Calculations on Pb₃HgSeTe₃ (#38) with hybrid DFT (HSE06) yield a calculated smallest direct gap of 1.029 eV.
Calculations on sodium disulfide (#2) (with the lattice vectors of NaSe) with r2SCAN0 yield a calculated smallest direct gap of 3.710 eV.
Calculations on ilmenite-type sodium niobium oxide (#148) with DD-RSH-CAM yield a calculated smallest direct gap of 7.308 eV. Experiment gives NaNbO3 (Pbcm) a smallest direct gap of 4.45 eV (295 K, spectroscopic ellipsometry).
With hybrid DFT (HSE06), we obtain for Ga₂S₂Te (#109) (under uniaxial strain of +3% in the [100] direction, other dimensions fixed) a calculated smallest direct gap of 2.973 eV.